A (100) film of GaAlO3 (about 12 Å thick (on the ordered crystal's own axes), with In for the outermost Al) was studied in r²SCAN, where its EA equals 4.08 eV.

Sb3GaS4Te2 (Cm) was studied in vdW-DF-C09, where its atomic volume equals 25.1 Å3/atom.

the (11-20) ordered Mg0.5Zn0.5O surface (P3m1) (6.5 Å film) was studied in PBEsol+D3(BJ), where its calculated min. direct gap equals 2.323 eV. In experiments on Mg0.5Zn0.5O (alloy, P63mc), the band gap is 4.5 eV (film).

the (110) Be2MnCo surface (Fm-3m) (5.6 Å film) was studied in GGA-PBE, where its density of states within about 0.2 eV of the Fermi energy equals 0.673 states/eV per atom, its spin polarisation of the electronic states near the Fermi level equals -22.28 % and its largest on-site spin moment equals 3.081 μ_B.